Calculated properties

Sn3HfO8 (space group Cmmm) by r²SCAN → wavenumber of the lowest-lying optical phonon at the Brillouin zone centre (negative if imaginary) 106.1 cm^-1
Fe$_5$Co$_4$Pd (space group No. 123) by CHGNet 0.3.0 (machine-learned potential) → atomic volume 11.8 A^3/atom
Tm$_3$Gd$_2$Rh$_4$Pd$_2$ (space group No. 55) by PBE+U → a 7.371 angstrom, b-axis length 16.89 angstrom, unit-cell parameter c 3.587 angstrom
Pt$_2$CdSe$_3$ (space group No. 164) by LDA → E$_f$ -0.42 eV atom⁻¹
Zr$_4$Pt$_3$NiGe$_4$ (space group No. 160) by LDA → average electron effective mass 1.26 m0
SrCo$_4$Zn$_2$ (space group No. 140) by PBE → E$_f$ 0.04 eV atom⁻¹
GaAlB$_2$N$_4$ (space group No. 8), +1.2% biaxial strain in the (001) plane by PBEsol → calculated min. direct gap 3.917 eV
α-Al by PBEsol → atomic volume 16.2 A^3/atom [experiment: volume 16.60 Å³/atom (diffraction)]
HgZnS$_2$ (space group No. 8), +1.5% uniaxial strain along [010] by LDA → atomic volume 21.8 A^3/atom
TlGaPAs (space group No. 25) by PBE → atomic volume 26.1 A^3/atom
Rb$_4$ZrSe$_4$ (space group No. 215), +2% biaxial strain in the (110) plane, other dimensions held by PBEsol → avg. NN distance r$_{NN}$ 2.958 angstrom, min. Zr–1NN distance 2.533 angstrom, largest Zr–ligand distance in the first coordination shell 2.534 angstrom
Sb$_2$Te$_3$, two-dimensional structure by PBE → wavenumber of the lowest-lying optical phonon at the Brillouin zone centre (negative if imaginary) 44.35 cm^-1